Calculated properties

Experiment gives Pd2Si (hexagonal, large cell, P-62m) a density of 9.46 g/cm³.
Q: What does DFT (r2SCAN) give for Pd2Si (space group P6_3/mmc, hexagonal)?
A: The lattice constant a is 4.164 Å, the lattice constant c is 5.654 Å, the density is 9.424 g/cm³ and the mean distance to the nearest neighbour is 2.532 Å.

In the lab, Bi3S3O2 (I4/mmm) shows a = 3.967, c = 41.285 Å (diffraction).
Task: estimate the HSE06+D3 result for Bi3S3O2 (space group I4/mmm, tetragonal).
Answer: lattice constant a 3.916 Å, lattice constant c 42.58 Å, density 7.681 g/cm³, mean distance to the nearest neighbour 2.392 Å, shortest distance from O to its first shell of neighbours 2.326 Å and longest distance from O to its first shell of neighbours 2.327 Å

Q: What does DFT (PBEsol) give for MnPtPdSi (space group F-43m, cubic) (under an applied pressure of 4 GPa)?
A: The lattice constant a is 6.025 Å, the density is 11.68 g/cm³, the mean distance to the nearest neighbour is 2.609 Å and the mean distance from the Si site to its 8 nearest neighbours is 2.609 Å.

Task: estimate the DFT (r2SCAN) result for Ag4Cd2SnGeS8 (space group Pm, monoclinic) (under an applied pressure of 1.5 GPa).
Answer: lattice constant a 6.674 Å, lattice constant b 7.837 Å, lattice constant c 7.090 Å, density 4.944 g/cm³, mean distance to the nearest neighbour 2.383 Å and shortest distance from Ag to its first shell of neighbours 2.483 Å

Experimentally, unstrained Bi2Te3 (tellurobismuthite, R-3m) has a density of 7.815 g/cm³.
Task: estimate the HSE06+D3 result for Bi2Te3 (space group P-3m1, trigonal) ((0001) biaxial strain, ε = -2%).
Answer: lattice constant a 4.277 Å, lattice constant c 10.94 Å, density 7.671 g/cm³, mean distance to the nearest neighbour 3.065 Å, shortest distance from Te to its first shell of neighbours 3.024 Å and longest distance from Te to its first shell of neighbours 3.227 Å

Experiment gives CsPbBr3 (Pm-3m) a = 5.874 Å (cubic perovskite). Experiment gives CsPbBr3 (orthorhombic, Pnma) a density of 4.87 g/cm³ (300 K).
Task: estimate the DFT (r2SCAN) result for cubic CsPbBr3 (space group Pm-3m, cubic).
Answer: lattice constant a 5.944 Å, density 4.584 g/cm³ and mean distance to the nearest neighbour 3.218 Å

Experiment gives TeO2 (Pbca) a = 5.464, b = 5.607, c = 12.035 Å (diffraction, on the paper's own axes). Experiment gives unstrained TeO2 (tellurite, Pbca) a density of 5.9 g/cm³ (specific gravity of mineral).
Task: estimate the HSE06+D3 result for β-TeO2 (space group Pbca) (-4.5% biaxial strain in the (001) plane).
Answer: lattice constant a 5.221 Å, lattice constant b 5.339 Å, lattice constant c 12.83 Å, density 5.929 g/cm³, mean distance to the nearest neighbour 1.898 Å and shortest distance from Te to its first shell of neighbours 1.895 Å

Task: estimate the r²SCAN+D3(BJ) result for Hf2Zr3Se4Te6 (space group Cm) (-4.5% uniaxial strain along [100]).
Answer: lattice constant a 23.09 Å, lattice constant b 3.891 Å, lattice constant c 9.726 Å, density 6.672 g/cm³, mean distance to the nearest neighbour 2.737 Å and shortest distance from Hf to its first shell of neighbours 2.655 Å

Measurements on MnWN2 (P63/mmc) find a = 2.922, c = 10.897 Å (β, X-ray powder diffraction).
Q: What does DFT (PBEsol) give for MnWN2 (space group P63/mmc)?
A: The lattice constant a is 2.834 Å, the lattice constant c is 10.61 Å, the density is 12.01 g/cm³ and the mean distance to the nearest neighbour is 2.097 Å.

Task: estimate the r²SCAN+D3(BJ) result for Nb2MoTe6 (space group C2/m, monoclinic) ((100) biaxial strain, ε = -1%).
Answer: lattice constant a 17.62 Å, lattice constant b 3.598 Å, lattice constant c 7.997 Å, density 7.355 g/cm³, mean distance to the nearest neighbour 2.719 Å and shortest distance from Nb to its first shell of neighbours 2.648 Å

Measurements on V2O5 (rhombic, Pmmn) find a density of 3.357 g/cm³ (291 K).
Q: What does DFT (r2SCAN) give for V2O5 (space group Pnma)?
A: The lattice constant a is 9.969 Å, the lattice constant b is 3.568 Å, the lattice constant c is 10.00 Å, the density is 3.396 g/cm³ and the mean distance to the nearest neighbour is 1.697 Å.

Q: What does DFT (r2SCAN) give for YAu2GaAl (space group P4/nmm) (-0.8% biaxial strain in the (001) plane)?
A: The lattice constant a is 4.244 Å, the lattice constant c is 10.75 Å, the density is 9.938 g/cm³, the mean distance to the nearest neighbour is 2.661 Å, the shortest distance from Y to its first shell of neighbours is 3.216 Å and the longest distance from Y to its first shell of neighbours is 3.464 Å.

Task: estimate the DFT (PBEsol) result for Zr4Ir4FeCoNi2Al4 (space group I-42m, tetragonal) ((001) biaxial strain, ε = +3%).
Answer: lattice constant a 6.350 Å, lattice constant c 11.96 Å, density 10.15 g/cm³, mean distance to the nearest neighbour 2.693 Å, shortest distance from Ir to its first shell of neighbours 2.694 Å and longest distance from Ir to its first shell of neighbours 2.703 Å

Task: estimate the DFT (PBEsol) result for Gd2Zr2O7 (space group C2/m, monoclinic).
Answer: lattice constant a 6.966 Å, lattice constant b 9.521 Å, lattice constant c 5.567 Å, density 5.559 g/cm³, mean distance to the nearest neighbour 2.030 Å and β of the conventional cell 99.82 °

Task: estimate the DFT (r2SCAN) result for PbHgSe2 (space group P3m1, trigonal).
Answer: lattice constant a 4.349 Å, lattice constant c 7.368 Å, density 7.783 g/cm³, mean distance to the nearest neighbour 2.732 Å and shortest distance from Pb to another atom 2.902 Å

Q: What does DFT (r2SCAN) give for Ga4AlN2P3 (space group R3m, rhombohedral) (under an applied pressure of 10 GPa)?
A: The lattice constant a is 3.479 Å, the lattice constant c is 43.32 Å, the density is 4.681 g/cm³, the mean distance to the nearest neighbour is 2.086 Å and the mean distance from the P site to its 4 nearest neighbours is 2.229 Å.